When TiNbO4 (Cmmm) is calculated with PBE+rVV10L, the calculated band gap is 0.00 eV.
In the lab, ZrO2 (P21/c) shows a volume of 11.70 Å³/atom (diffraction). We ran DFT (PBE) on ZrO2 (zirconia) (#60) and found that its volume is 12.6 Å³ per atom.
We ran PET-OMat-S (machine-learned potential) on ordered NiGe0.25Si0.75 (#146) (biaxial ε∥ = +1.5%, (10-10) plane) and found that its volume is 12.0 Å³ per atom.
When HfTiO4 (P-421m) is calculated with DFT (PBE) (remark: doubtful), the lowest optical phonon at the zone centre (negative if imaginary) is -43.63 cm⁻¹.
We ran HSE06@PBE on a sheet of Sb2Se2Te (+1.5% uniaxial strain in its plane, at right angles to a shortest lattice vector) and found that its electron affinity is 4.59 eV.
We ran DFT (PBE) on AlInO3 (#161) and found that its mean electron effective mass is 0.27 electron masses.
We ran DFT (PBE) on a 2D sheet of S8Sn2TiZr (biaxial in-plane strain ε = -1.5%) (remark: doubtful: the gap is so narrow that the bands may be crossed or inverted) and found that its calculated band gap is 0.10 eV.
We ran AM05 on MgCoO2 (Pmn21) and found that its largest spin moment on one atom is 2.492 μB.
When N3Nb2V (#187) is calculated with r2SCAN meta-GGA, the volume is 10.1 Å³ per atom.
When ordered Cu3Sn0.5Ge0.5 (#25) is calculated with DFT (PBE), the density of states within about 0.2 eV of the Fermi level is 0.256 states/eV per atom.
We ran rSCAN on B2 MnNi (at p = 15 GPa) and found that its net magnetic moment is 2.28 μB per atom.
When O5TiW (#25) is calculated with DFT-LDA (remark: doubtful: it includes the strain energy of another functional's geometry), the formation energy is -2.80 eV per atom.